Compound, Symmetry, System, Functional, Remark, Average volume per atom [Å³ per atom], experiment
SrZrBiSbO8, "Cm, #8", -, SevenNet-0 (machine-learned potential), -, 14.5, -
Mg2SiS4, "P-3m1, #164", -, DFT (PBEsol), -, 19.7, -
C8H7NO2, P21, at 1 GPa, PET-MAD-S 1.6+D3(BJ) (machine-learned potential), -, 8.7, "C8H7NO2 (P21) at ambient pressure: volume 9.86 Å³/atom (110 K, diffraction)"
CdHg3Te4, R3m, -, DFT-LDA, -, 34.2, -
Zr2W2N3, "C2/m, #12", -1.6% uniaxial strain along [100], hybrid DFT (HSE06), -, 12.1, -
HfGe2Si3N8, "Cc, #9", -, PET-MAD-S 1.6 (machine-learned potential), -, 12.0, -
Fe5BGe2, "I4/mcm, #140", -, DFT (PBEsol), -, 10.9, -
Zn3GeO, Pm-3m, -, DFT-LDA, -, 13.8, -
Pb2SnO4, "Pnma, #62", -, DFT (r2SCAN), -, 18.4, -
UB2C, "R-3m, #166", -, DFT-LDA, -, 10.5, -
Ba2CaTaO6, "C2/m, #12", -, SevenNet-0 (machine-learned potential), -, 15.9, -
CuMoO4-III, "P-1, #2", -2% biaxial strain in the (001) plane, MACE-MPA-0 (machine-learned potential), -, 11.5, unstrained CuMoO4 (P-1): volume 11.13 Å³/atom (diffraction)
Zr3O, "R-3c, #167", +2.25% uniaxial strain along [11-20], PET-OMat-S (machine-learned potential), -, 18.2, unstrained Zr3O (R-3c): volume 17.83 Å³/atom (diffraction)
Sc2Nb2Fe2SiGe3, "Cm, #8", +1.5% biaxial strain in the (100) plane, DFT (r2SCAN), -, 16.1, -
C8H8O2Se2, P-1, -, HSE06+D3, -, 11.4, -
YNi2Ge2, I4/mmm, -, DFT (r2SCAN), -, 15.9, -
LiZr3C2, P63/mmc, -, PET-OMat-S (machine-learned potential), -, 17.0, -
SrCu2SiS4, I-42m, -, DFT (r2SCAN), -, 19.7, -
Nb3TiGe2Sn2, "P3m1, #156", -, r2SCAN+SOC, -, 19.7, -
YZnSn, "P6_3/mmc, #194", -, MACE-MPA-0 (machine-learned potential), -, 23.0, -
Ta5Cu3, "P4/mmm, #123", -, PET-OMAD-S (machine-learned potential), -, 15.3, -
Y3VO6, "R3, #146", -, DFT (PBEsol), -, 12.9, -
θ-Al2O3, -, +3.6% uniaxial strain along [100], rigid-ion Morse (force field), -, 9.0, unstrained Al2O3 (C2/m): volume 9.37 Å³/atom (diffraction)
Mg2SOCl2, "C2, #5", -, DFT-LDA, -, 17.9, -
KRbCd2Ir2Cl12, C2, -1% uniaxial strain along [100], DFT (r2SCAN), -, 28.8, -
C12H16Cl2AuN4O2, "P-1, #2", at 2 GPa, HSE06+D3(BJ), -, 9.0, -
CoPd, "Pmma, #51", +1.5% biaxial strain in the (001) plane, DFT-LDA, -, 12.5, -
Mn4Fe3Al, "Immm, #71", -, DFT (PBEsol), doubtful, 10.9, -
NbPd2, "Immm, #71", -, r2SCAN+SOC, -, 15.6, -
Mg2Al3GaO8, "R-3m, #166", -, DFT (PBEsol), -, 9.7, -
CdSc2O4, Fd-3m, at 4 GPa, DFT (r2SCAN), -, 12.8, -
orthorhombic tridymite (SiO2), "C222_1, #20", -2% uniaxial strain along [100], DFT (PBEsol), -, 15.0, unstrained SiO2 (C2221): volume 15.08 Å³/atom (diffraction)